DFT results

Task: estimate the GFN1-xTB (tight binding) result for Ge.
Answer: hardness (Vickers, empirical estimate) 4.996 GPa, aggregate compressional wave velocity V_P 4.789 km s⁻¹, S-wave velocity of the polycrystalline material 2.587 km s⁻¹ and Θ_D (elastic) 296.4 K
When it is measured, the microindentation hardness is 800 kgf/mm² (single crystal), the longitudinal speed of sound is 5.41 km/s, the transverse speed of sound is 3.18 km/s (298 K, quasi-isotropic) and the Debye temperature is 375 K (0 K, from elastic constants).

Task: estimate the r²SCAN result for Ca5Ga2As6 [Pbam] (at 1 GPa).
Answer: volume per atom 23.5 Å³/atom
As measured, Ca5Ga2As6 (Pbam) at ambient pressure has a volume of 23.90 Å³/atom (diffraction).

Task: estimate the MACE-MPA-0 (machine-learned potential) result for HfV2TiSi8 (hafnium vanadium titanium silicide) [Cm] (-0.5% biaxial strain in the (001) plane).
Answer: volume per atom 14.0 Å³/atom

Task: estimate the GGA-PBEsol result for Ru3NiSi4 (ruthenium nickel silicide) [Pm] (-3.6% biaxial strain in the (100) plane, other dimensions held).
Answer: mean nearest-neighbour distance 2.333 Å, shortest center-to-vertex distance in the Ru coordination polyhedron 2.338 Å and maximum first-shell bond length around ruthenium 2.429 Å